Calculated properties

Task: estimate the PBEsol result for Ni3 Pd1 Si2 Sn2 in Pm, #6 (biaxial ε_∥ = -1.5%, (001) plane).
Answer: a-axis length 5.192 Å, b lattice parameter 3.572 Å, c-axis length 6.429 Å, mass density 8.022 g/cm^3, average nearest-neighbor distance 2.354 Å and d_min(Si–first shell) 2.247 Å

Q: What does PBE give for a 2D form of ordered GeS0.5Se0.5 (biaxial strain ε_∥ = -1.2%)?
A: The E_strain is 2.337 meV/atom and the mean normal membrane stress (tension positive) is -0.663 N/m.

Experimentally, Ge (Fd-3m) has a microindentation hardness of 7.644 GPa and a longitudinal speed of sound of 5400 m/s. Experimentally, Ge (cubic, Fd-3m) has a Poisson's ratio of 0.278 and a transverse speed of sound of 3.2 km/s. Experimentally, Ge (phase not stated) has a Debye temperature of 366 K (1 to 4 K, calorimetric).
Q: What does PET-MAD-S 1.6 (machine-learned potential) give for hexagonal-diamond Ge in P6_3/mmc, #194?
A: The elastic tensor component C44 is 30.95 GPa, the Poisson's ratio (Voigt–Reuss–Hill average) is 0.237, the empirical-model Hv is 5.741 GPa, the speed of sound (longitudinal, polycrystalline) is 4.590 km s⁻¹, the polycrystalline shear wave velocity is 2.695 km s⁻¹ and the θ_D^el is 312.6 K.

Task: estimate the LDA result for P1 Sb1 Sn1 Zn2 in P4mm, #99.
Answer: cell volume per atom 23 A^3/atom

Task: estimate the PBEsol result for TiNbVN3 in Imm2 (+3.38% shear strain between [100] and [001]).
Answer: mean density of states in a window of roughly ±0.2 eV centred on E_F 0.547 states/eV per atom, E_strain 8.543 meV/atom and shearing stress (τ) 8.476 GPa

Task: estimate the HSE06@PBE result for Hf2SnSiO8 in I-4m2 (-1.5% biaxial strain in the (001) plane).
Answer: computed bandgap 5.1 eV

Q: What does PBEsol give for C2 Hf1 Si1 in P3m1, #156?
A: The cell volume per atom is 13 A^3/atom.

Task: estimate the HSE06@PBE result for Al3 As3 In1 N1 in Cm, #8.
Answer: computed direct band gap 1.170 eV

Q: What does EAM (force field) give for PtCu4 in Immm (+0.8% biaxial strain in the (001) plane) (remark: doubtful: it relaxed to a cell whose proportions differ from the given one's by over 8%)?
A: The cell volume per atom is 12 A^3/atom.

Task: estimate the PBE result for Au4InP in F-43m (remark: doubtful).
Answer: mean density of states in a window of roughly ±0.2 eV centred on E_F 0.382 states/eV per atom

Q: What does RPBE+D3+U give for Ag1 Ho1 Se2 in I4_1/amd, #141 (remark: doubtful)?
A: The mean density of states in a window of roughly ±0.2 eV centred on E_F is 1.279 states/eV per atom and the spin polarization near E_F is -81.89 %.

Task: estimate the r2SCAN result for Mn1 O2 in P4_2nm, #102 ([110] axis strained uniaxially by +1%).
Answer: net magnetization 0.0 μ_B/atom

Q: What does r2SCAN give for Cu1 Ge3 Te4 in Cmmm, #65 (at a pressure of 4 GPa)?
A: The computed bandgap is 0.0 eV.

Task: estimate the PBE0@PBE result for Al2 La1 O6 Y1 in R32, #155 (biaxial ε_∥ = -2.4%, (0001) plane).
Answer: computed bandgap 7.2 eV

Task: estimate the PBEsol result for K1 La1 O6 Ru1 Zr1 in F-43m, #216.
Answer: mean density of states in a window of roughly ±0.2 eV centred on E_F 0.268 states/eV per atom, spin polarization near E_F -69.57 % and highest spin magnetic moment among all atomic sites 1.363 μB

Q: What does PET-OMat-S (machine-learned potential) give for Ag1 Au2 Cu1 Sn2 in Cmcm, #63 (biaxial ε_∥ = +2.4%, (001) plane)?
A: The cell volume per atom is 20 A^3/atom.

Task: estimate the LDA result for AgAlTe2 in I-42d (+1.5% uniaxial strain along [100]) (remark: doubtful).
Answer: low-frequency dielectric constant 11

Q: What does PET-OMat-S (machine-learned potential) give for Ag7 Mg1 in P-6m2, #187 (remark: without LO-TO splitting)?
A: The highest Γ-point phonon frequency is 208 cm⁻¹.

Q: What does PBEsol give for K3Ca2SbO6 in Fddd (+1.12% shear strain between [001] and [010])?
A: The CBM effective mass is 0.44 m_e.

Q: What does PBE+D3(BJ) give for GaInN2 in P-4m2?
A: The cell volume per atom is 14 A^3/atom.

Q: What does PBE+SOC give for AuCl in Fm-3m?
A: The mean density of states in a window of roughly ±0.2 eV centred on E_F is 0.345 states/eV per atom and the average Fermi velocity is 3.749 10⁵ m/s.

Task: estimate the PBE result for ordered PtNiGe0.5Si1.5 in Pm, #6 (biaxial ε_∥ = -1.6%, (100) plane) (remark: doubtful).
Answer: E_strain 6.052 meV/atom

Q: What does r²SCAN+D3(BJ)-ATM give for ordered Mg0.5Zn0.5O in R3m, #160?
A: The CBM effective mass is 0.28 m_e.

Task: estimate the PBEsol result for ω-Ta.
Answer: average Fermi velocity 4.587 10⁵ m/s

Experimentally, YPO4 (I41/amd) has a volume of 11.87 Å³/atom (diffraction).
Task: estimate the PBE result for xenotime YPO4 in I41/amd.
Answer: cell volume per atom 12 A^3/atom

Task: estimate the r2SCAN result for Mo1 Nb1 Se6 Sn1 in P3m1, #156.
Answer: mean density of states in a window of roughly ±0.2 eV centred on E_F 0.393 states/eV per atom

Task: estimate the PBE result for YHO2 in Pnma.
Answer: mass density 4.135 g/cm^3, average nearest-neighbor distance 1.500 Å, a-axis length 10.95 Å, b lattice parameter 3.535 Å, c-axis length 5.058 Å and avg. NN distance at the Y site (6 neighbors) 2.304 Å

Q: What does r2SCAN give for ordered Ge0.4Si0.6 in Imm2, #44?
A: The hole effective mass (harmonic mean over directions) is 0.179 m_e.

Q: What does PBE give for Bi5 Hf10 Ni1 in I422, #97?
A: The cell volume per atom is 22 A^3/atom.

Task: estimate the PBEsol result for SnWO5 in Pm (+1.2% uniaxial strain along [001]).
Answer: computed bandgap 0.3 eV

Q: What does SevenNet-l3i5 (machine-learned potential) give for ordered Sn0.5Ge0.5Se0.5Te0.5 in Amm2, #38?
A: The wavenumber of the lowest-lying optical phonon at the Brillouin zone centre (negative if imaginary) is -87.13 cm⁻¹.

Q: What does PBE give for In3GaSb4 in Cm (-1% biaxial strain in the (001) plane)?
A: The distance from antimony to the furthest atom in its first coordination sphere is 2.894 Å and the relative change in the (001) interplanar spacing is 0.881 %.